Calculated properties

crystal & symmetry & case & functional & remark & result & experiment \\
\hline
Cl$_{6}$Cs$_{2}$RhTl & Fm$\bar{3}$m, No. 225 & Br$_\text{Cl}$ center, 1/24 substitution & DFT (r2SCAN) & - & computed max. energy gap near E$_{F}$ 1.802 eV; computed E$_{gap}$ (HOMO-LUMO) 1.802 eV & - \\
ordered Rb$_{0.5}$Li$_{0.5}$Cl & P4/nmm, No. 129 & - & GW (G0W0@r2SCAN) & - & computed max. energy gap near E$_{F}$ 7.681 eV; computed E$_{gap}$ (HOMO-LUMO) 7.681 eV & - \\
cubic CaO$_{3}$Si perovskite & - & Sr$_\text{Ca}$ center, 25% Sr substitution & evGW@r2SCAN & - & computed max. energy gap near E$_{F}$ 6.868 eV; computed E$_{gap}$ (HOMO-LUMO) 6.868 eV & - \\
ordered Rb$_{1.5}$K$_{0.5}$AuSb & Pm, No. 6 & - & DD-r2SCANH & - & computed max. energy gap near E$_{F}$ 2.011 eV; computed E$_{gap}$ (HOMO-LUMO) 2.011 eV & - \\
Cl$_{2}$F$_{2}$PdRb$_{2}$ & Cmmm, No. 65 & - & RS-DDH & - & computed max. energy gap near E$_{F}$ 5.527 eV; computed E$_{gap}$ (HOMO-LUMO) 5.527 eV & - \\
CrH$_{6}$K$_{3}$ & Fm$\bar{3}$m, No. 225 & - & hybrid DFT (HSE06) & - & computed max. energy gap near E$_{F}$ 4.733 eV; computed E$_{gap}$ (HOMO-LUMO) 4.733 eV; maximum local spin moment 2.384 Bohr magnetons & - \\
ordered GaSe$_{0.75}$S$_{0.25}$ & Pmn2$_{1}$, No. 31 & neutral V$_\text{Ga}$ center (site 1 of 4), 32-atom supercell & r2SCANh & - & computed max. energy gap near E$_{F}$ 1.521 eV; computed E$_{gap}$ (HOMO-LUMO) 0.000 eV & - \\
In$_{2}$N$_{6}$Sc$_{3}$Y & P$\bar{3}$m1, No. 164 & neutral V$_\text{In}$ center, 36-atom supercell & SCAN+rVV10 & doubtful: the moment doesn't fit the electron count, so bands are partly filled on this k-mesh & computed max. energy gap near E$_{F}$ 1.486 eV; computed E$_{gap}$ (HOMO-LUMO) 0.000 eV & - \\
W2S3Te & - & sheet & HSE06+SOC & - & computed max. energy gap near E$_{F}$ 1.850 eV; computed E$_{gap}$ (HOMO-LUMO) 1.850 eV & - \\
BaF$_{5}$ISn$_{2}$ & Pmma, No. 51 & - & DD-r2SCANH & - & computed max. energy gap near E$_{F}$ 4.107 eV; computed E$_{gap}$ (HOMO-LUMO) 4.107 eV & - \\
Na2SnBr4 & Cmmm & neutral Sn interstitial, 28-atom cell & optB86b-vdW & - & computed max. energy gap near E$_{F}$ 1.738 eV; computed E$_{gap}$ (HOMO-LUMO) 0.485 eV & - \\
rhombohedral perovskite GaLaO$_{3}$ & - & Cd$_\text{Ga}$ center, 1/6 substitution & DFT (LDA) & - & computed max. energy gap near E$_{F}$ 3.022 eV; computed E$_{gap}$ (HOMO-LUMO) 0.000 eV & undoped GaLaO3 (orthorhombic perovskite, Pnma): band gap 4.4 eV \\
Ba$_{2}$CaO$_{6}$Se & Fm$\bar{3}$m, No. 225 & - & vdW-DF-C09 & - & computed max. energy gap near E$_{F}$ 2.231 eV; computed E$_{gap}$ (HOMO-LUMO) 2.231 eV & - \\
O$_{4}$Pb$_{3}$ & Pbam, No. 55 & Pt$_\text{Pb}$ center (site 2 of 2), 1/12 substitution & WC & - & computed max. energy gap near E$_{F}$ 0.622 eV; computed E$_{gap}$ (HOMO-LUMO) 0.622 eV & undoped O4Pb3 (red lead, P42/mbc): band gap 2.14 eV \\
GaAl3PAs3 & P3m1 & neutral As-on-Ga antisite, 32-atom cell & hybrid DFT (HSE06) & - & computed max. energy gap near E$_{F}$ 0.556 eV; computed E$_{gap}$ (HOMO-LUMO) 0.556 eV & - \\
zero-dimensional perovskite Cs4PbBr6 & R-3c & - & optPBE-vdW & - & computed max. energy gap near E$_{F}$ 3.872 eV; computed E$_{gap}$ (HOMO-LUMO) 3.872 eV & optical gap 3.94 eV (single crystal, 295 K, optical absorption) \\
ordered MgHf$_{0.5}$Ti$_{1.5}$O$_{5}$ & Cm, No. 8 & - & hybrid DFT (HSE06) & - & computed max. energy gap near E$_{F}$ 4.707 eV; computed E$_{gap}$ (HOMO-LUMO) 4.707 eV & - \\
layered CrLiO$_{2}$ & R$\bar{3}$m, No. 166 & N$_\text{O}$ center, 1/14 substitution & hybrid DFT (HSE06) & not the ground state; doubtful & computed max. energy gap near E$_{F}$ 2.162 eV & - \\
F$_{5}$OTiTl$_{3}$ & P1, No. 1 & Sb$_\text{Ti}$ center, 1/4 substitution & PBE0 & - & computed max. energy gap near E$_{F}$ 1.946 eV; computed E$_{gap}$ (HOMO-LUMO) 1.871 eV; total spin magnetic moment of the cell 1 Bohr magnetons; maximum local spin moment 0.176 Bohr magnetons & - \\
In3Ga2Al3P8 & Cm & - & vdW-DF2 & - & computed max. energy gap near E$_{F}$ 1.456 eV; computed E$_{gap}$ (HOMO-LUMO) 1.456 eV & - \\
O$_{6}$V$_{2}$Zn & Amm2, No. 38 & neutral Zn$_\text{i}$ center, 36-atom supercell & DFT (r2SCAN) & doubtful: the moment doesn't fit the electron count, so bands are partly filled on this k-mesh & computed max. energy gap near E$_{F}$ 1.404 eV; computed E$_{gap}$ (HOMO-LUMO) 0.000 eV & undoped O6V2Zn (C2/m): band gap 2.09 eV (powder, diffuse reflectance) \\
ordered BaSe$_{0.25}$Te$_{0.75}$ & Cmmm, No. 65 & - & DFT (r2SCAN) & - & computed max. energy gap near E$_{F}$ 2.007 eV; computed E$_{gap}$ (HOMO-LUMO) 2.007 eV & - \\
K3NaFeCl6 & R-3c & Rb substituting for K, 1 in 12 & sX-LDA & doubtful: the cells may differ in a second way, such as a distortion that only some of them made, so their differences needn't come from the stated change & computed max. energy gap near E$_{F}$ 3.803 eV; computed E$_{gap}$ (HOMO-LUMO) 3.803 eV & - \\
CrF$_{5}$ & Pbcm, No. 57 & chromium-site vanadium, 1/4 substitution & HSEsol & doubtful & computed max. energy gap near E$_{F}$ 2.886 eV & - \\